Calculated properties

PBEsol run on WPt5 (R32) finished: c33 = 472.3 GPa, c44 = 74.11 GPa, νH = 0.360, longitudinal sound velocity vl (polycrystalline) = 4.518 km s⁻¹, polycrystalline shear wave velocity = 2.115 km s⁻¹, Debye temperature derived from elastic moduli = 287.3 K
HSE06 run on In3AlAs3Sb (#25), P-for-Sb substitution, substituted fraction x = 1/4 finished: ΔE_sub = -0.46 eV
PBEsol run on CsGaCl3 (#2), (010) surface, 13.3 Å slab finished: surface energy σ = 0.09 J/m²
LDA run on GeSb2Te4 (#160), W-for-Sb substitution (site 2 of 2), substituted fraction x = 1/8 (remark: doubtful: the moment doesn't fit the electron count, so bands are partly filled on this k-mesh) finished: total spin moment ms of the cell = 2.869 μB, highest spin magnetic moment among all atomic sites = 1.671 μB
HSE06 run on Ni5Cu (#123), (110) surface, 6.9 Å slab (remark: doubtful: it includes the strain energy of another functional's geometry) finished: surface energy σ = 1.10 J/m²
GW (G₀W₀@r2SCAN) run on K2MgSnTe4 (I-42m), (100) surface, 4.3 Å film finished: calculated VBM–CBM gap = 4.30 eV
HSE06 run on V7Cr (#139), (100) surface, 8.3 Å slab finished: calculated VBM–CBM gap = 0.00 eV
PBEsol run on Au5CuSn6 (#162), (11-20) surface, 11.2 Å slab finished: surface energy σ = 0.75 J/m²
SOGGA run on Nb3ON2 (#123) finished: DOS within ~0.4 eV of EF = 0.485 states/eV per atom
HLE16 run on moganite (SiO2), H-for-O substitution (site 1 of 3), substituted fraction x = 1/24 (remark: doubtful) finished: calculated widest DOS gap near the Fermi level EF = 3.447 eV [observed: undoped SiO2 (phase not stated): band gap = 9.0 eV (indirect)]
HISS run on InRhO3 (Pnma), (100) surface, 5.4 Å film finished: ionization potential = 6.73 eV
EAM (force field) run on TiMo3 (#65) finished: V/N = 16.0 Å^3/atom
MACE-MPA-0 (machine-learned potential) run on Rb2ScInBr6 (#148), neutral Rb vacancy, relative to the pure elements, supercell of 30 atoms finished: formation enthalpy = 3.15 eV
r²SCAN run on Na2AcSbTe4 (#10) finished: calculated widest DOS gap near the Fermi level EF = 1.082 eV, calculated electronic gap between occupied and empty levels = 1.082 eV
PET-MAD-S 1.6 (machine-learned potential) run on V3W3N4 (#99), (110) surface, 8.2 Å slab finished: surface energy σ = 1.93 J/m²
HSE06 run on alpha-BiFeO3, Cr-for-Bi substitution, substituted fraction x = 1/8 finished: calculated widest DOS gap near the Fermi level EF = 3.278 eV, calculated electronic gap between occupied and empty levels = 3.278 eV, total spin moment ms of the cell = 3 μB, highest spin magnetic moment among all atomic sites = 4.072 μB
TASK run on Ga2Sn2Bi (#139) finished: DOS within ~0.2 eV of EF = 0.523 states/eV per atom
PBEsol run on BaAgInP2 (#12), (110) surface, 8.1 Å slab finished: electron affinity χ = 2.61 eV
HSEsol+SOC run on Ni3Cu2Ga (#65), (100) surface, 5.5 Å slab finished: vacuum work function = 4.90 eV
PET-OMAD-S (machine-learned potential) run on monoclinic Ni3Se4 finished: V/N = 16.0 Å^3/atom [observed: volume = 16.79 Å³/atom (diffraction)]
LDA run on Bi2SeO6 (#68), (110) surface, 10.7 Å slab (remark: doubtful: it includes the strain energy of another functional's geometry) finished: surface energy σ = 0.45 J/m²
r²SCAN run on Ba2SiSSe3 (#11), P-for-Se substitution (site 1 of 2), 8.33% P doping finished: total spin moment ms of the cell = 1 μB, highest spin magnetic moment among all atomic sites = 0.402 μB
LDA run on YGa2Sb (#123), neutral antisite Y on the Sb sublattice, relative to the pure elements, supercell of 32 atoms (remark: doubtful: it includes the strain energy of another functional's geometry) finished: formation enthalpy = 0.33 eV
SCAN run on Ta2BP (#194) finished: DOS within ~0.4 eV of EF = 0.214 states/eV per atom
PBEsol run on CaAg2GeS4 (#23), (100) surface, 13.5 Å slab finished: electron affinity χ = 4.54 eV
r²SCAN run on CeSF (P4/nmm), (001) surface, 13.8 Å film finished: DOS within ~0.2 eV of EF = 1.698 states/eV per atom, spin polarisation near the Fermi level = 99.97 %, highest spin magnetic moment among all atomic sites = 0.984 μB
MACE-MPA-0 (machine-learned potential) run on Rb3Na6Sb2AsO12 (#23) finished: shear modulus (VRH average) = 17.56 GPa, Young's modulus (Voigt–Reuss–Hill average) = 45.39 GPa, highest phonon frequency at q = 0 for the cell used in the calculation = 752.2 cm⁻¹, ΔH_mix relative to RbNa2SbO4 (I-42m) and RbNa2AsO4 (I-42m) = 2.437 meV atom⁻¹, νH = 0.292, longitudinal sound velocity vl (polycrystalline) = 4.091 km s⁻¹
PET-OMAD-S (machine-learned potential) run on Nb5Pt4Cu (#123), neutral antisite Pt on the Cu sublattice, relative to the pure elements, supercell of 40 atoms finished: formation enthalpy = -1.53 eV
LDA run on La2Ir, (10-10) slab, thickness ≈ 11 Å finished: vacuum work function = 2.80 eV
HSE06 run on ordered Mg0.5Cd0.5Te (#8) finished: calculated widest DOS gap near the Fermi level EF = 2.322 eV, calculated electronic gap between occupied and empty levels = 2.322 eV
HSE12s run on Pt9Sn2Sb (P4/mmm) finished: DOS within ~0.4 eV of EF = 0.289 states/eV per atom
HSEsol run on BaZnP, (010) slab, thickness: approx. 12 Å, indexing: ordered cell, substitution: Cu for outermost Zn finished: electron affinity χ = 2.10 eV